First-principles data

DFT-r2SCAN predicts that KF (Fm-3m) (at 2.5 GPa) has a unit cell dimension a of 5.212 Å, a theoretical density of 2.726 g/cm3, a mean nearest-neighbour (NN) spacing of 2.606 Å, a minimum first-shell distance around F of 2.606 Å, a longest F–neighbour distance in the first coordination sphere of 2.606 Å and a volumetric change of -5.819 %. In the lab, KF (cubic, Fm-3m) at ambient pressure shows a density of 2.481 g/cm³. In the lab, KF (rock-salt, Fm-3m) at ambient pressure shows a = 5.35 Å (298 K).
DFT-PBE predicts that PbTi2SnO6 (P4/mmm) has a theoretical minimum direct band gap of 1.216 eV.
DFT-PBEsol gives GeO2 (P6222) (on the lattice of TiO2) a lowest optical-branch frequency at the BZ center (negative for an imaginary mode) of 83.51 cm^-1, a relative permittivity εr (electronic contribution, averaged over directions) of 3.151, a long-wavelength index of refraction (isotropic average) of 1.775 and a birefringence (ne − no) of 0.019. In the lab, unstrained GeO2 (P42/mnm) shows an electronic permittivity of 4.1 (in the basal plane). In the lab, unstrained GeO2 (amorphous) shows a refractive index of 1.6176 (at 486 nm). In the lab, unstrained GeO2 (hexagonal, P3121) shows a size of the birefringence of 0.04.
DFT-PBEsol predicts that cubic perovskite BZO (shear strain of +0.75% between the [001] and [110] directions) has a total energy per atom referenced to zero strain of 0.218 meV per atom and a tangential stress of 0.648 GPa.
DFT-r2SCAN gives double perovskite strontium magnesium tungstate (I4/m) (biaxially strained by -3% in the (001) plane, cell otherwise fixed) (remark: doubtful) a hole eff. mass (directional harmonic avg.) of 2.059 m₀.
PET-OMAD-S (machine-learned potential) gives VOF3 (P41) (remark: doubtful: it includes the strain energy of another functional's geometry) an energy difference ΔE with respect to the Pnc2 phase of -69.69 meV per atom.
PET-MAD-S 1.6 (machine-learned potential) predicts that KAgPbN2 (P-4m2) has an atomic volume of 22 Å3/atom.
DFT-HSE06 gives YScGaN3 (P3m1) a theoretical Eg of 1.8 eV.
DFT-PBEsol gives Li5Cl4Br (Immm) (at 7.5 GPa) a unit cell dimension a of 3.446 Å, a lattice constant b of 4.879 Å, a lattice constant c of 17.22 Å, a theoretical density of 2.941 g/cm3, a mean nearest-neighbour (NN) spacing of 2.400 Å and a minimum first-shell distance around Br of 2.440 Å.
PBE+U predicts that HfZrTi2O8 (I-4m2) (lattice parameters set to HfZrSi2O8 values) has a theoretical Eg of 4.1 eV.
PET-MAD-S 1.6 (machine-learned potential) predicts that AlInGa2Sb4 (P-4m2) (biaxially strained by -1% in the (100) plane) has a total energy per atom referenced to zero strain of 1.915 meV per atom and a ⟨σ∥⟩ (tension positive) of -1.003 GPa.
PET-MAD-S 1.6 (machine-learned potential) predicts that ordered In0.5Al0.5Sb (R3m) has a total energy with respect to the P3m1 configuration with 33% unlike-atom pairs of 0.840 meV per atom.
SevenNet-l3i5 (machine-learned potential) predicts that Sr2ScNbO6 (P4/mmm) (remark: without LO-TO splitting) has a top zone-centre optical mode of 756 cm^-1.
DFT-PBE predicts that zincblende aluminium phosphide (F-43m) (biaxially strained by +0.8% in the (001) plane) has an atomic volume of 21 Å3/atom.
PET-OMat-S+D3(BJ) (machine-learned potential) predicts that B2NP (C2/m) has a lowest optical-branch frequency at the BZ center (negative for an imaginary mode) of 52.81 cm^-1.
DFT-PBE predicts that Sb3AlAs4 (Pmm2) (lattice parameters set to In3AlAs4 values) has a N(E) within ~0.2 eV of EF of 0.458 states/eV per atom.